DFT results

the study of a defect (r2SCAN, against HSE06's band edges) run on Na2O2 in #194, interstitial hydrogen atom finished: ΔHf of the defect at EF = E_VBM + Eg/2 in its most favorable growth limit = 0.21 eV
VASP (PBE) run on Si3Ge on silicon strained by +1.5% in the presence of aluminum–phosphorus pairs (remark: positive if it keeps its carrier in the second material) finished: valence band offset = 0.563 eV, conduction-band offset ΔEc = -0.529 eV
GGA-PBEsol run on Zr3AlC2 MAX phase in #194 finished: total magnetic moment per atom = 0.0 Bohr magnetons per atom
r²SCAN run on NaMg5O5F in #123 finished: self-trapping energy EST of a hole = 0.77 eV, self-trapped hole level depth = 2.28 eV
r²SCAN run on PrNiP2 in #119 finished: volume per atom = 18 Å³/atom
r²SCAN run on Er4Cu(PO3)(C2O4)2(HPO3)3·8H2O in #1 finished: calculated density = 3.76 g/cc, decomposition energy (negative if stable) = 136 meV per atom
r²SCAN run on (1 0 1) PdPt5Sn2 surface in #107 finished: surface energy = 1.6 J/m^2
GGA-PBE run on SrThRu4 in #164 finished: volume per atom = 19 Å³/atom
r²SCAN run on DyNiB4 in #139 finished: enthalpy of formation = -0.6 eV atom⁻¹
HSE run on Cs2TeO3 in #150 finished: calculated minimum direct band gap = 4.87 eV
HSE run on YGaHf2Se6 in P-31m finished: calculated minimum direct band gap = 1.19 eV
r²SCAN run on ScW2B4 in #71 finished: volume per atom = 10 Å³/atom
HSE run on Ca2TiO4 in P21/c finished: calculated minimum direct band gap = 3.99 eV
GGA-PBE run on PaPt in #221 finished: calculated density = 16.40 g/cc, decomposition energy (negative if stable) = 166 meV per atom, crystal binding energy relative to isolated atoms = 6.99 eV atom⁻¹, Fermi-level density of states = 2.07 per eV per atom
HSE (32% exact exchange) run on −1%-strained Al31Ga16B1N48 containing Se as an impurity finished: mixing energy with respect to the strain-free binaries = 59 meV per cation
r2SCAN+rVV10 run on PbBr2 in #164 finished: volume per atom = 35 Å³/atom [measured: PbBr2 (Pnma): volume 30.32 Å³/atom (diffraction)]
GGA-PBEsol run on ⅔ H + ⅓ I on Ge(111) finished: reaction energy for surface grafting = -0.286 eV per site
r²SCAN run on NaYO2 in #15 finished: calculated Eg = 5.1 eV
Our DFT code (PBEsol) run on SiC: 4H-SiC with 3 Cl and 1 Si added, in charge state +2, structure 1e558a finished: energy relative to the initial configuration = -3.46 eV
Our DFT code (r2SCAN) run on SnO doped to 10^17 cm⁻³ with sodium and grown at 280 °C in 10^0 bar of hydrogen with the anion chemical potential a fraction 1 of the way from the anion-poor to the anion-rich limit (remark: hydrogen from H2 or its compound with the anion, whichever gives it the lower chemical potential) finished: common logarithm of the number of holes per cubic centimeter = 19.35, acceptor level measured from the valence-band edge = 0.0606 eV, log10 of the solubility limit in cm⁻³ = 19.03, dopant supersaturation = -0.244 eV
r²SCAN run on monoclinic CuF2 in P21/c finished: volume per atom = 11 Å³/atom [measured: volume 11.57 Å³/atom (diffraction)]
G0W0 from r2SCAN run on rutile TiO2 in #136 finished: quasi-particle gap from single-shot GW = 3.39 eV [measured: band gap 3.05 eV (rutile, 298 K)]
HSE06 defect energies in mass-action equilibrium run on 10^19.85 cm⁻³ Mg-doped CuAlO2 from growth at 1080 °C, Cu share 1 and anion share 0.85 finished: common logarithm of the number of holes per cubic centimeter = 17.41, log10 of the compensating charge density in cm⁻³ = 13.26, dopant supersaturation = -0.0928 eV
VASP (mBJ) run on GaAs region 1 µm thick with a doping level of 2 × 10¹⁵ cm⁻³ finished: breakdown voltage (BV) = 33.3 V, electron-initiated impact ionisation threshold = 2.98 eV, electron drift velocity vd at breakdown = 0.499 10⁷ cm/s, field for a hole ionization rate of 10⁴ cm⁻¹ = 0.341 MV/cm